DFT results

HSE06+D3 predicts that C₂₀H₁₇N₃O₃ [P1] has an average volume per atom of 9.7 Å³ per atom. Measurements on it find a volume of 10.45 Å³/atom (293 K, diffraction).

HSE06 gives MoRh3Al2 [P4/mmm] (-0.75% uniaxial strain along [001]) a theoretical band-gap energy of 0.00 eV.

HSE06+D3 gives C₆H₆N₂O₄S [Cc] (at 4.5 GPa) a theoretical band-gap energy of 3.51 eV.

PBEsol gives Cs₂NiIClBr₂ [Pm] an average volume per atom of 40.1 Å³ per atom.